First-principles data

Co4ScSi2 (space group #136) by PBE -> V/N 12.5 Å³ per atom
InN4Sc3 (space group #221), -1.6% biaxial strain in the (001) plane by PBE -> V/N 11.7 Å³ per atom
MoSTe (space group #186) by PBE+D3(BJ) -> V/N 20.3 Å³ per atom
MnZn (space group #221) by PET-OMat-S (machine-learned potential) (remark: not the ground state) -> V/N 13.6 Å³ per atom; vs experiment: volume = 14.47 Å³/atom (diffraction)